First-principles data

* monoclinic ordered W0.75Mo0.25 [P2/m], +4.5% shear strain between [001] and [010]: EAM (force field) strain energy per atom 14.82 meV atom⁻¹, tangential stress 6.659 GPa
* Ag6SiMoO8 [R3]: PBEsol (remark: doubtful: it includes the strain energy of another functional's geometry) formation energy from the elements -0.97 eV atom⁻¹
* monoclinic ordered Ga0.5Al0.5As0.5P0.5 [Pm], -1.5% uniaxial strain along [010]: PET-MAD-S 1.6 (machine-learned potential) strain energy per atom 1.694 meV atom⁻¹, uniaxial stress (tension positive) -1.736 GPa
* tetragonal Fe-Ir-Pt compound FeIr6Pt [P4/mmm]: SCAN magnetic moment per atom 0.37 μ_B/atom
* Ta2NbN3 [Cm], +2% biaxial strain in the (001) plane: revTPSS strain energy per atom 18.57 meV atom⁻¹, average in-plane stress (tensile positive) 13.44 GPa
* Ag5AsBr2 [R-3m], at 1 GPa: PBEsol lattice parameter a 4.308 angstrom, lattice parameter c 32.51 angstrom, volumetric mass density 7.380 g/cc, mean nearest-neighbour distance 2.685 angstrom, minimum distance from Br to its nearest neighbors 2.872 angstrom, maximum distance from Br to its first-shell neighbors 3.172 angstrom
* EuGaAl3 [I-4m2]: SevenNet-l3i5 (machine-learned potential) V/N 21.5 Å3/atom
* monoclinic CrI2 (chromous iodide) [P21], -1% uniaxial strain along [100]: PBE+D3(BJ) lattice parameter a 3.830 angstrom, cell length b 13.34 angstrom, lattice parameter c 4.126 angstrom, volumetric mass density 5.412 g/cc, mean nearest-neighbour distance 2.721 angstrom, minimum distance from Cr to its nearest neighbors 2.720 angstrom; vs experimental value: unstrained CrI2 (phase not stated): density 5.1 g/cm³ (298 K)
* monoclinic NbNiO2S2 [Pm], at 8 GPa: PBEsol electronic DOS in a window of about ±0.2 eV centered on the Fermi energy 0.538 states/eV per atom
* HfZrO4 [Cmmm]: PW91 formation energy from the elements -3.55 eV atom⁻¹
* β-potassium bismuth disulfide, on the lattice of TlBiS2: PBE lowest ω_opt(Γ) (< 0 if imaginary) 62.35 cm-1
* cubic Sn7C (tin carbide) [P-43m], -4.5% biaxial strain in the (001) plane: PET-OMat-S (machine-learned potential) (remark: without LO-TO splitting) highest-frequency Γ mode without LO–TO splitting 423 cm-1
* tetragonal Ru-Ir-Ni compound RuIrNi [I4mm]: PBEsol V/N 12.7 Å3/atom
* monoclinic ordered Ga0.8Al0.2P [Cm]: GFN1-xTB (tight binding) (remark: without LO-TO splitting) highest-frequency Γ mode without LO–TO splitting 383 cm-1
* cubic Ti2CaGeO6 [Fm-3m], at 3 GPa: CHGNet 0.3.0 (machine-learned potential) (remark: without LO-TO splitting) highest-frequency Γ mode without LO–TO splitting 861 cm-1
* orthorhombic Ni2HgP2O8 [Fddd]: PBE+U maximum spin magnetic moment on a single atom 1.800 Bohr magnetons
* TaNbP2 [P-6m2], at 8 GPa: PET-OMAD-S (machine-learned potential) lowest ω_opt(Γ) (< 0 if imaginary) 185.2 cm-1
* InGaO3 [R3c], +3% uniaxial strain along [0001]: PBEsol average lateral strain -0.623 %
* hexagonal ordered AlSe0.5S0.5 [P-6m2], on the lattice of Ga2SeS: PBE+D3(BJ) static εr 8.6
* rock-salt zirconium(III) nitride [Fm-3m]: LDA electronic DOS in a window of about ±0.2 eV centered on the Fermi energy 0.312 states/eV per atom, average vF 10.80 10⁵ m/s, VRH shear modulus G 164.6 GPa, modulus of elasticity (Hill average) 414.0 GPa, second-order elastic constant C11 611.5 GPa, second-order elastic constant C12 120.6 GPa; vs experimental value: shear modulus 153 GPa (rock salt, average shear modulus), Young's modulus 510 GPa (fcc), C11 471 GPa (rock salt), C12 88 GPa (295 K, neutron scattering)
* L11 PdPt [R-3m], -1% biaxial strain in the (0001) plane: PBEsol lattice strain Δd/d0 of the (0001) planes 1.081 %
* Ni4GeSi3 [R3], -1% biaxial strain in the (0001) plane: PBE electronic DOS in a window of about ±0.2 eV centered on the Fermi energy 0.378 states/eV per atom, strain energy per atom 1.919 meV atom⁻¹, average in-plane stress (tensile positive) -2.537 GPa
* monoclinic ordered Mg0.375Zn0.625O [Pm], -1% uniaxial strain along [001]: PET-OMAD-S+D3(BJ) (machine-learned potential) strain energy per atom 0.387 meV atom⁻¹, uniaxial stress (tension positive) -1.024 GPa
* hexagonal CdTe (cadmium(II) telluride) [P63/mmc]: PBE volumetric mass density 6.837 g/cc, mean nearest-neighbour distance 3.078 angstrom, lattice parameter a 4.340 angstrom, lattice parameter c 7.147 angstrom, mean bond length between the Cd site and its 8 nearest neighbours 3.202 angstrom; vs experimental value: CdTe (cubic, F-43m): density 5.8544 g/cm³ (single crystal, 298 K)